monoclinic Ag2CO3, at 2.5 gigapascals by CAM-B3LYP → computed band gap 5.3 eV [lab value: Ag2CO3 (monoclinic, P21/m) at ambient pressure: band gap 2.5 eV]
ScNb2Al4 (I4/mmm) by HSE → computed band gap 0.0 eV
Zn2PN3 (Cmc2_1, no. 36), (010)-plane biaxial strain: +2% by PBEsol+D3(BJ)+U → computed band gap 2.9 eV [lab value: unstrained Zn2PN3 (Cmc21): band gap 3.7 eV (powder, diffuse reflectance)]
KAgN2S6 (R3m) by HSE → computed band gap 0.0 eV